First-principles data

| formula | space group | case | method | mean atomic volume [A^3/atom] | expt. |
|---|---|---|---|---|---|
| ScAlB2O6 | C2/c | - | r2SCAN | 8.1 | - |
| barium copper sulfide BaCu2S2 | C2/m | - | r2SCAN | 26.3 | BaCu2S2 (Pnma): volume = 19.67 Å³/atom (diffraction) |
| Rb2TaBr6 | Fm-3m | - | r2SCAN+rVV10 | 32.0 | - |
| lithium osmium tantalum oxide Li2OsTaO6 | R3 | - | r2SCAN | 10.2 | - |
| Ag2TeBr4 | P-1 | - | r2SCAN+rVV10 | 29.0 | - |
| cesium indium selenide CsInSe2 | I-4m2 | - | r2SCAN+rVV10 | 32.4 | - |
| Zr2AgH2 | I4/mmm | - | r2SCAN+D3 | 13.4 | - |
| Nb2Co3Ga intermetallic | P6_3/mmc | ISPIN = 1 | r2SCAN | 13.0 | - |